- Sn3H, sheet, with Br for the outermost H: DFT (PBEsol) WF 5.7 eV
- osbornite (TiN), In(Ti), substituted fraction x = 1/16: DFT (PBEsol) energy of substitution 6.1 eV
- TiSSe in #164, V(Se)⁰, supercell size: 24 atoms: PBE+D3(BJ) (remark: doubtful) DOS within ~0.4 eV of E_F 0.427 states/eV per atom
- B3 ZnO(110), 8.2 Å thick film: DFT (PBE) CBM depth below vacuum 4.7 eV [lab value: ZnO (P63mc): electron affinity 4.2 eV (approximate value)]
- Sc2Cd2InGaC4 in I-42m: DFT (PBEsol) atomic volume 16 A^3/atom
- AlRu₂Ta in #123: DFT (PBEsol) (remark: without LO-TO splitting) top zone-centre optical mode 365 cm⁻¹
- rhombohedral In₂O₃(101̄1), 9.2 Å thick film: DFT (PBE) ionization energy 6.6 eV [lab value: In2O3 (Ia-3): ionisation energy 8.15 eV]
- ordered AlP₀.₄As₀.₆(100) in #119, 5.9 Å thick film: r²SCAN+rVV10 (remark: doubtful: it includes the strain energy of another functional's geometry) specific surface energy 1.1 J/m²
- ordered Ge₀.₁₂₅Si₀.₈₇₅C in #156, Ga(Si) (site 6 of 7), 14.3% Ga doping: hybrid DFT (HSE06) calculated widest gap in the density of states around E_F 1.025 eV, calculated E_gap (HOMO-LUMO) 0.000 eV
- diamond-cubic Ge, P(Ge), substituted fraction x = 1/32: DFT (PBEsol) DOS within ~0.4 eV of E_F 0.136 states/eV per atom
- Ir2P in Fm-3m, (111) surface, 12.9 Å film: DFT (LDA) calculated VBM–CBM gap 0.0 eV
- VScC₂ in #166: DFT (PBE) DOS within ~0.2 eV of E_F 0.220 states/eV per atom, average Fermi velocity 4.033 10⁵ m/s
- AlNaSi(100) in #129, 8.2 Å thick film: PBE+D3(BJ) (remark: doubtful: it includes the strain energy of another functional's geometry) specific surface energy 0.9 J/m²
- β-TaNO(001), 7.6 Å thick film: DFT (LDA) calculated VBM–CBM gap 1.7 eV [lab value: bulk TaNO (P21/c): optical gap 2.4 eV (at an unstated temperature, by diffuse reflectance)]
- ordered In₀.₈Ga₀.₂Sb(112̄0) in #160, 6.8 Å thick film: DFT (PBEsol) specific surface energy 0.5 J/m²
- V₂CaO₆(110) in #12, 13.7 Å thick film: CHGNet 0.3.0 (machine-learned potential) specific surface energy 0.3 J/m²
- anti-CdI2-type Ti2O in P-3m1: SevenNet-l3i5 (machine-learned potential) formation enthalpy -1.8 eV per atom
- Cd2ZnS2Se in I-4m2, (100) surface, 4.1 Å film: vdW-DF-cx CBM depth below vacuum 3.5 eV
- PtSnS₂Se₂ in #12: PET-MAD-S 1.6+D3(BJ) (machine-learned potential) arithmetic mean of the Voigt and Reuss shear moduli 24.85 GPa, isotropic Young's modulus in the Voigt–Reuss–Hill (VRH) scheme 62.17 GPa, VRH Poisson's ratio 0.251
- HgPbTe₂ in #156, freestanding sheet, 1-layer: HSE06@PBE (remark: doubtful) ionization energy 5.6 eV
- ordered Sn₀.₂₅Si₀.₂₅Ge₀.₅ in #156, Sb(Ge) (site 1 of 6), substituted fraction x = 1/18: optB88-vdW calculated E_gap (HOMO-LUMO) 0.000 eV
- Mg₄P₂Se in #123, V(P)⁰, supercell size: 28 atoms: DFT (PBE) average outward displacement of the defect's nearest neighbors 0.222 angstrom, maximum host-atom displacement 0.233 angstrom
- ordered In₀.₅Ga₀.₅As(100) in #31, 4.2 Å thick film: DFT (PBE) (remark: doubtful: it includes the strain energy of another functional's geometry) specific surface energy 0.4 J/m²
- Ru2Ni in P-3m1: AM05 atomic volume 13 A^3/atom
- ordered Ga₀.₅Al₀.₅BN₂(010) in #8, 5.7 Å thick film: PBE+D3(BJ) ionization energy 5.4 eV
- wurtzite AlAs(101̄0) in #186, 10.4 Å thick film: DFT (PBEsol) CBM depth below vacuum 3.9 eV [lab value: AlAs (F-43m): electron affinity 3.5 eV (approximate value)]
- Sn₃MgO₄ in #25, freestanding sheet, 2 monolayers: r²SCAN+D3(BJ) (remark: doubtful) ionization energy 5.0 eV
- PdNiCoRuSi₈ in #160: DFT (PBE) atomic volume 14 A^3/atom
- CuSn4 in Ccce: DFT (PBEsol) unit-cell edge length a 6.290 angstrom, b-axis length 11.82 angstrom, c 6.280 angstrom, theoretical density 7.662 g cm⁻³, mean nearest-neighbour distance 2.754 angstrom, minimum distance between any two atoms 2.754 angstrom
- MgHgI4 in P21/m: PBE+D3(BJ) unit-cell edge length a 8.662 angstrom, b-axis length 4.355 angstrom, c 13.36 angstrom
- Li2TaSbO6 in R3, neutral Li vacancy (site 1 of 2), 40-atom cell, from the pure elements: MACE-MPA-0 (machine-learned potential) defect formation energy 3.6 eV
- ordered In₂Te₂.₅S₀.₅ in #8, V(Te)⁰ (site 3 of 3), 30-atom host supercell, chemical potentials taken from the elemental phases: DFT (r2SCAN) defect formation energy 1.0 eV